DFT results

C1 Si5 [No. 156], ε_biax = +1.6% in the (0001) plane by Tersoff (force field) -> average volume per atom 16.7 Å³/atom
As1 La1 Zn1 [No. 63] by DFT (PBEsol) -> average volume per atom 21.7 Å³/atom
Ag1 Ba2 Cl1 O2 [No. 166] by DFT (PBEsol) -> average volume per atom 25.1 Å³/atom
Al2 N2 Ta1 Ti3 [No. 156] by OFR2 -> average volume per atom 13.1 Å³/atom
ordered MgS₀.₅Se₀.₅ [No. 166] by r2SCAN meta-GGA -> average volume per atom 18.9 Å³/atom
orthorhombic NiGe, ε_biax = -2% in the (001) plane by DFT (PBEsol) -> average volume per atom 12.9 Å³/atom [experiment: unstrained NiGe (Pnma): volume 13.40 Å³/atom (diffraction)]
C1 Ge4 Sn3 [No. 156] by AM05 -> average volume per atom 24.1 Å³/atom
Bi5 O12 Sb1 W1 [No. 1] by MACE-MPA-0 (machine-learned potential) -> average volume per atom 15.8 Å³/atom
Hf5 Mg3 N3 Zr1 [No. 8] by r2SCAN meta-GGA -> average volume per atom 17.3 Å³/atom
C1 N2 Na2 [No. 12] by r2SCAN meta-GGA -> average volume per atom 12.8 Å³/atom
Pd2Ga3 [P-3m1] by PET-OMat-S (machine-learned potential) -> average volume per atom 17.0 Å³/atom
In4NP3 [P-4m2] by r2SCAN meta-GGA -> average volume per atom 22.8 Å³/atom
4H-SnS₂ by PBEsol+D3 -> average volume per atom 21.8 Å³/atom
CdSiN2 [I-42d], at 15 GPa by BEEF-vdW -> average volume per atom 11.3 Å³/atom
ordered Na₀.₅Li₀.₅AuF₄ [No. 12], ε_biax = +1.2% in the (001) plane by PBE0 -> average volume per atom 15.0 Å³/atom
Mo1 Sn1 W1 [No. 139], at 3 GPa by SevenNet-0 (machine-learned potential) (remark: doubtful: it relaxed to a cell whose proportions differ from the given one's by over 8%) -> average volume per atom 19.1 Å³/atom
O4 Sn3 Zn1 [No. 38] by rVV10 -> average volume per atom 18.4 Å³/atom
Ag1 Cu2 Fr1 Se2 [No. 12], ε_biax = -2% in the (010) plane by TM -> average volume per atom 29.4 Å³/atom
LaAl2Si2 [P-3m1] by r2SCAN meta-GGA -> average volume per atom 21.8 Å³/atom
MgSnO3 [R3c] by DFT (PBEsol) -> average volume per atom 11.2 Å³/atom
Bi2 Cl1 La1 O4 [No. 123] by HSE06 hybrid DFT -> average volume per atom 17.8 Å³/atom
Sn1 Ta5 [No. 65] by PET-OMAD-S (machine-learned potential) -> average volume per atom 18.1 Å³/atom
Ga7PAs4Sb2 [R3m] by GFN1-xTB (tight binding) -> average volume per atom 25.2 Å³/atom
chalcopyrite AgGaS2 [I-42d] by MACE-MPA-0 (machine-learned potential) -> average volume per atom 22.2 Å³/atom [experiment: volume 21.15 Å³/atom (diffraction)]